Within r²SCAN, Ca₂CuO₃ (Immm, orthorhombic) (uniaxial strain ε = -2% along [100]) (remark: without LO-TO splitting) is found to have a maximum zone-center phonon frequency (no LO-TO splitting) of 654 cm^-1. In experiments on unstrained Ca2CuO3 (Immm), the highest zone-centre phonon is 670 cm⁻¹ (powder, FTIR transmission).
Within HSE06, CaIr₂SiSn (I4mm, tetragonal) (remark: without LO-TO splitting) is found to have a maximum zone-center phonon frequency (no LO-TO splitting) of 388 cm^-1.
CoCu₄Sn (F4̄3m, cubic) was studied in PET-OMat-S (machine-learned potential) (remark: not the ground state; without LO-TO splitting), where its maximum zone-center phonon frequency (no LO-TO splitting) equals 351 cm^-1.
Within EAM (force field), FeCo₃Pt₂ (P2/m, monoclinic) (remark: without LO-TO splitting) is found to have a maximum zone-center phonon frequency (no LO-TO splitting) of 279 cm^-1.
Within PBEsol, Mo₂Al₃ (P4/m, tetragonal) (remark: without LO-TO splitting) is found to have a maximum zone-center phonon frequency (no LO-TO splitting) of 440 cm^-1.
delafossite ScCuO₂ (R3̄m, rhombohedral) (uniaxial strain ε = -2.4% along [11̄00]) was studied in PBEsol (remark: without LO-TO splitting), where its maximum zone-center phonon frequency (no LO-TO splitting) equals 696 cm^-1.
Within PBEsol, Pt₃Ag₂Cu (P3̄m1, trigonal) (remark: without LO-TO splitting) is found to have a maximum zone-center phonon frequency (no LO-TO splitting) of 242 cm^-1.
Within HISS, TiCu₂Sb (P4/mmm, tetragonal) (remark: without LO-TO splitting) is found to have a maximum zone-center phonon frequency (no LO-TO splitting) of 303 cm^-1.